DFT results

[PBEsol] Ir2Cu in #10: V/N = 13.4 Å^3/atom
[MACE-MPA-0 (machine-learned potential)] Cu3AsS4 in #215, -1.6% equibiaxial strain in (001): V/N = 18.5 Å^3/atom [experimental value: unstrained Cu3AsS4 (Pmn21): volume 18.27 Å³/atom (diffraction)]
[SevenNet-0 (machine-learned potential)] InGa4Al2P7 in #160: bulk modulus K = 73 GPa
[r2SCAN] Si in #206, uniaxial strain ∥ [110]: +3%: V/N = 18.7 Å^3/atom [experimental value: unstrained Si (Ia-3): volume 18.26 Å³/atom (diffraction)]
[LAK] Hf4MgC2As in P-6m2: near-Fermi-level density of states (DOS, window half-width ≈ 0.2 eV) = 0.480 states/eV per atom
[HSE06+BSE] C6H16O4P2 in #2, pressure: 2 GPa: ground-state direct-exciton binding energy = 0.806 eV, lowest optically allowed excitonic transition energy = 4.545 eV, refractive index at 589 nm including excitonic effects = 1.867
[N12] MgHf3N4 in I4/mmm: near-Fermi-level density of states (DOS, window half-width ≈ 0.2 eV) = 0.197 states/eV per atom
[r2SCAN] TiTe5 in #65: net magnetization = 0.22 μB per atom
[PBEsol+DMFT] Fe5Co2 in C2/m, +3% uniaxial strain along [010]: largest persistent d-electron local moment in the paramagnet = 1.985 Bohr magnetons, max. d-shell μ_inst = 2.448 Bohr magnetons
[HSE06] SrAuIn in #62: near-Fermi-level density of states (DOS, window half-width ≈ 0.4 eV) = 0.381 states/eV per atom
[SOGGA] La2FePdGe4 in #38, spin-unpolarized: near-Fermi-level density of states (DOS, window half-width ≈ 0.4 eV) = 0.791 states/eV per atom
[PBEsol] LuSeO3F in P-1: V/N = 15.3 Å^3/atom
[PET-OMat-S (machine-learned potential)] zeta phase FeZn13, +1.2% equibiaxial strain in (001): V/N = 14.9 Å^3/atom [experimental value: unstrained FeZn13 (C2/m): volume 14.66 Å³/atom (293 K, diffraction)]
[RPA@r²SCAN] Nb2CSe2 in #166, starting from the C2/m structure: ΔEf = -0.89 eV/atom
[PBEsol] BaLa2O2 in #139, +3% equibiaxial strain in (110): V/N = 34.6 Å^3/atom
[SevenNet-l3i5 (machine-learned potential)] Mg3LaPr2Ag3 in #38: frequency of the lowest Γ-point optical mode (negative values denote imaginary frequencies) = 50.70 cm⁻¹
[PBEsol] AgZnSbO4 in I-4: V/N = 16.0 Å^3/atom
[LDA] La4RuAg2 in #12, pressure: 6 GPa: near-Fermi-level density of states (DOS, window half-width ≈ 0.2 eV) = 0.794 states/eV per atom
[MVS] Au2AgSb in #123: near-Fermi-level density of states (DOS, window half-width ≈ 0.2 eV) = 0.356 states/eV per atom
[r2SCAN] FeGa6Ge2 in #189: near-Fermi-level density of states (DOS, window half-width ≈ 0.2 eV) = 0.308 states/eV per atom
[PET-OMAD-S (machine-learned potential)] Ta2Nb4As3Bi3 in #8 (remark: without LO-TO splitting): ω_max(Γ) = 260 cm⁻¹
[HISS] C8H6N2O2S4 in #2: calculated Eg = 2.29 eV
[WC] rhombohedral Bi, +1.5% shear, axes [1-100] and [11-20] (remark: doubtful: the k-mesh, or the interpolation on it, may be too coarse): near-Fermi-level density of states (DOS, window half-width ≈ 0.2 eV) = 0.119 states/eV per atom
[LDA] AlPO4 in #181, +1% equibiaxial strain in (0001): calculated Eg = 5.44 eV [experimental value: unstrained AlPO4 (phase not stated): optical gap 8.1 eV]
[r2SCAN] Nb2Mo2CN3 in #156, pressure: 6 GPa: volume strain εV = -1.755 %
[HSE06] AgAlSeSO8 in C2/m, C2/m order with 100% unlike pairs: V/N = 13.3 Å^3/atom
[r2SCAN] Cs3RbSn4Bi4 in #8, uniaxial strain ∥ [001]: -1.5%: strain energy per atom = 0.922 meV/atom, applied uniaxial stress (σ > 0 for tension) = -0.429 GPa
[r2SCAN] Sc6CoSe2 in #189: near-Fermi-level density of states (DOS, window half-width ≈ 0.2 eV) = 1.128 states/eV per atom
[HSE06] PuSi in #62: V/N = 22.6 Å^3/atom [experimental value: volume 21.85 Å³/atom (diffraction)]
[HISS] Ir2CoPtSi2 in #156: calculated Eg = 0.00 eV
[HSE06] AuTlCl4 in #12: effective mass of electrons = 0.88 m_e
[HSE06] LaTaN2O in #69, -0.75% equibiaxial strain in (001): calculated Eg = 1.67 eV [experimental value: unstrained LaTaN2O (perovskite): optical gap 2.0 eV (powder, 298 K, diffuse reflectance onset)]